First-principles data

Task: estimate the GGA-PBE result for Mn3IrN (P-4m2).
Answer: volume 11.5 A^3/atom
As measured, Mn3IrN (Pm-3m) has a volume of 11.98 Å³/atom (diffraction).

Q: What does r²SCAN give for AgAs2O6 (P3112)?
A: The volume is 11.1 A^3/atom.

Task: estimate the r²SCAN result for NaZn2InTe4 (R-3m).
Answer: volume 29.7 A^3/atom

Task: estimate the r²SCAN result for low-temperature orthorhombic La2NiO4.
Answer: volume 13.5 A^3/atom
Measurements on it find a volume of 13.39 Å³/atom (diffraction).

Q: What does GGA-PBE give for YMg3Pt3Sn2 (Amm2)?
A: The volume is 20.5 A^3/atom.

Task: estimate the r2SCAN+rVV10 result for sodium hexabromoplatinate(IV) (P-31m).
Answer: volume 27.3 A^3/atom

Task: estimate the r²SCAN result for monoclinic Cu2GeS3 (Cc).
Answer: volume 18.3 A^3/atom

Task: estimate the HSE06 result for Li2CaTiO4 (I-42m).
Answer: volume 11.2 A^3/atom

Task: estimate the r2SCAN+U result for NaMoF6 (C2/m).
Answer: volume 16.6 A^3/atom
Experiment gives NaMoF6 (Fm-3m) a volume of 17.19 Å³/atom (diffraction).

Task: estimate the r²SCAN result for Pd5Cu3 (Im-3m).
Answer: volume 13.8 A^3/atom

Q: What does r²SCAN give for Mn2Se2S (R-3m)?
A: The volume is 20.5 A^3/atom.

Q: What does r2SCAN+rVV10 give for La2SbI2 (R-3m)?
A: The volume is 39.1 A^3/atom.

Q: What does HSE06 give for Al2V3Mo7O18 (P1)?
A: The volume is 10.4 A^3/atom.

Q: What does r2SCAN+U give for Ag2Ni2TiO5 (Pm)?
A: The volume is 11.8 A^3/atom.

Task: estimate the r²SCAN result for LaPdO3 (Pnma).
Answer: volume 13.0 A^3/atom
When it is measured, the volume is 12.86 Å³/atom (diffraction).

Task: estimate the r2SCAN+rVV10 result for yellow-phase cesium tin iodide.
Answer: volume 43.4 A^3/atom
When it is measured, the volume is 43.59 Å³/atom (300 K, diffraction).